First-principles data

Formula; Space group; Method; Remark; E_f [eV/atom]; experiment
TiSnPb₂O₆; P4mm, #99; SevenNet-l3i5 (machine-learned potential); -; -1.85; -
Mg₂SiGeO₆; Cm, #8; DFT (PBEsol); -; -2.55; -
SnGeSb₄Te₈; Cm, #8; DFT (PBEsol); -; -0.05; -
alpha-PbCsI₃; -; DFT (PBE); doubtful: it includes the strain energy of another functional's geometry; -1.12; PbCsI3 (Pnma): formation enthalpy = -538.9 kJ/mol (solution calorimetry in DMSO)
mackinawite (FeS); P4/nmm, #129; rVV10; -; -0.56; FeS (troilite, α, P-62c): formation enthalpy = -23.9 kcal/mol
Y2Fe3Co4B3; P6/mmm; DFT (PBE); -; -0.33; -
Ta3Si4As2; C222; PET-OMat-S (machine-learned potential); -; -0.31; -
SnLa₂O₄; I4/mmm, #139; vdW-DF2; doubtful: it includes the strain energy of another functional's geometry; -2.50; -
Ge₂CO₆; C2, #5; PBE+rVV10L; doubtful: it includes the strain energy of another functional's geometry; -1.36; -
HgSnSeTe; Pmm2, #25; r2SCAN meta-GGA; doubtful: it includes the strain energy of another functional's geometry; -0.20; -
PtVTe₄; C2/m, #12; optB88-vdW; doubtful: it includes the strain energy of another functional's geometry; -0.26; -
Ti₃La₂K₂O₁₀; I4/mmm, #139; DFT (PBE); -; -3.05; -
GeSi2C2; R3m; PW91; doubtful: it includes the strain energy of another functional's geometry; 0.25; -
MoCrO₆; P4/mmm, #123; DFT (PBE); -; -1.54; -
GaAgS₂; Amm2, #38; DFT-LDA; doubtful: it includes the strain energy of another functional's geometry; -0.44; GaAgS2 (I-42d): formation enthalpy = -0.7846 eV/atom (298 K, EMF)
B19 PtTi; Pmma, #51; DFT (PBE); -; -0.93; -